When the (11-20) face of KCaCO3F [P-6m2] (5.2 Å film) is calculated with DFT (PBE), the surface energy is 0.40 J/m^2. We ran DFT-LDA on a sheet of α-GeSe [Pnma] (1 layer) and found that its valence band maximum below the vacuum level is 4.75 eV. Experimentally, GeSe (orthorhombic (GeS-type, Pnma)) has an ionisation energy of 5.47 eV (photoemission). We ran DFT (PBE) on the (110) face of ordered Sc0.5Ga0.25Al0.25N [P4/mmm] (6.5 Å film) and found that its electron affinity is 3.49 eV. We ran DFT-LDA on a neutral Ag-site vacancy in CuAgIn2S4 [P-4m2] (32-atom cell, from the pure elements) (remark: doubtful: it includes the strain energy of another functional's geometry) and found that its E_f is 0.80 eV.